DFT results

According to TPSS, Hf3Zr3CN5 in Cm has a V/N of 12.0 A^3/atom.

At the r2SCAN level, pyrochlore Y2Ge2O7 in Fd-3m, #227 (under uniaxial strain of -1.2% in the [111] direction) shows an electron effective mass of 0.34 m_0.

According to r2SCAN, trigonal Au-Ni-Sn compound Au5Ni3Sn8 in P-3m1, #164 has a density of states N(E) averaged over approximately E_F ± 0.4 eV of 0.378 states/eV per atom.

At the HSE06 level, PbAl2TiO6 in P4/mmm shows a calculated E_g of 1.29 eV.

At the HSE03 level, rhombohedral MnCdC2O6 in R-3, #148 shows a calculated E_g of 3.97 eV.

At the r2SCAN level, tetragonal Sr3ZrSn2O9 (strontium zirconium tin oxide) in P4/mmm, #123 shows a V/N of 13.7 A^3/atom.

According to MACE-MPA-0 (machine-learned potential), Sc2AuZnGe2 in Pmm2 has an incompressibility of 87 GPa.

According to LDA, CuPt-ordered In0.5Ga0.5P in R3m, #160 (ε_biax = +1.5% in the (0001) plane) has a hole effective mass (harmonic mean over directions) of 0.175 m_0, a strain energy per atom of 4.758 meV per atom and an average of the two in-plane principal stresses (tension taken as positive) of 2.367 GPa.

At the PET-OMAD-S+D3(BJ) (machine-learned potential) level, Ga5AlN6 in Cm (+3% biaxial strain in the (001) plane) shows a V/N of 11.4 A^3/atom.

At the PBE level, tetragonal ordered HgTe0.5S0.5 in P4/mmm, #123 shows an enthalpy of formation of 0.31 eV atom⁻¹.

According to PBE, hexagonal NbMoS2Se2 in P-6m2, #187 has a density of states N(E) averaged over approximately E_F ± 0.2 eV of 0.460 states/eV per atom.

According to HSE06, CdTe (cadmium telluride) (ε_biax = +2% in the (111) plane) has a calculated direct gap E_g,dir of 1.237 eV. Experimentally, unstrained CdTe (F-43m) has a band gap of 1.44 eV (298 K).

According to PBE, Ni3BSi in I4/mcm has an enthalpy of formation of -0.20 eV atom⁻¹.

According to PET-OMAD-S (machine-learned potential), monoclinic PdPtCo2O4 (palladium platinum cobalt oxide) in C2/m, #12 (ε_biax = -1.5% in the (100) plane) has a strain energy per atom of 5.705 meV per atom and an average of the two in-plane principal stresses (tension taken as positive) of -6.234 GPa.

At the GLLB-SC level, monoclinic B6N5P in Cm, #8 (ε_biax = +2.4% in the (001) plane) shows a hole effective mass (harmonic mean over directions) of 0.387 m_0.

At the PBEsol level, rhombohedral Zr5C2N3 in R-3m, #166 (ε_biax = -2.4% in the (0001) plane) shows a cell parameter a of 3.180 Å, a c-axis length of 40.46 Å, a theoretical density of 7.343 g/cm³, an average nearest-neighbor distance of 2.267 Å, a shortest bond length from C to its first coordination sphere of 2.267 Å and a longest C–neighbour distance in the first coordination sphere of 2.277 Å.

At the PBEsol level, tetragonal KNaMgF4 (potassium sodium magnesium fluoride) in I4mm, #107 (ε_biax = -1.2% in the (001) plane) shows a strain energy per atom of 1.927 meV per atom and an average of the two in-plane principal stresses (tension taken as positive) of -1.476 GPa.

According to PBE, orthorhombic Mn-Fe-Pt-Ni compound MnFePtNi in Pmmm, #47 (remark: doubtful) has a mean magnitude of the group velocity on the Fermi surface of 2.836 10⁵ m/s.

At the optB88-vdW level, HfZrCl8 in P2 (+1% biaxial strain in the (001) plane) shows a strain energy per atom of 0.706 meV per atom and an average of the two in-plane principal stresses (tension taken as positive) of 0.406 GPa.

At the HSE06@PBE level, monoclinic KYHg2Cl8 (potassium yttrium mercury chloride) in Cm, #8 shows a calculated E_g of 3.30 eV.

According to MACE-MPA-0 (machine-learned potential), tetragonal Rb2SnCl6 (rubidium tin chloride) in P4/mnc, #128 has an enthalpy of formation of -1.62 eV atom⁻¹. As measured, Rb2SnCl6 (Fm-3m) has a formation enthalpy of -1529 kJ/mol (powder, 298 K, solution calorimetry).

At the PBE level, SnGeO4 in Cmmm (+2.25% shear strain between [100] and [001]) shows a strain energy per atom of 2.211 meV per atom and a shear stress of 2.714 GPa.

According to PBE+D3(BJ), γ-GaSe in R3m (+1% biaxial strain in the (0001) plane) has a strain energy per atom of 1.453 meV per atom and an average of the two in-plane principal stresses (tension taken as positive) of 1.061 GPa.

At the PBE level, orthorhombic Pd-Sn compound PdSn4 in Ccce, #68 shows a density of states N(E) averaged over approximately E_F ± 0.2 eV of 0.336 states/eV per atom.